- ordered Cu₂ZnSnSe₀.₅S₃.₅ (Pm): PET-MAD-S 1.6+D3(BJ) (machine-learned potential) V/N 19.9 A^3/atom
- PdCd (Pnma): TM V/N 16.7 A^3/atom; vs expt.: PdCd (P4/mmm): volume 16.64 Å³/atom (diffraction)
- ordered AlP₀.₅As₀.₅ (R3̄m), +2.4% isotropic strain within the (0001) plane: HSE V/N 17.5 A^3/atom
- Ag2ZnSiTe4 (I-4): PET-OMat-S (machine-learned potential) V/N 30.7 A^3/atom
- TaHf2Mo3Al2 (C2): r²SCAN V/N 17.1 A^3/atom
- ordered Ba₀.₅Sr₁.₅MgAs₂ (Cm): r²SCAN V/N 29.9 A^3/atom
- NiAgCu3 (R3m): EAM (force field) V/N 13.1 A^3/atom
- ordered Ga₀.₂₅Sc₀.₂₅In₀.₅N (Cm), -2% isotropic strain within the (100) plane: GGA-PBEsol V/N 11.1 A^3/atom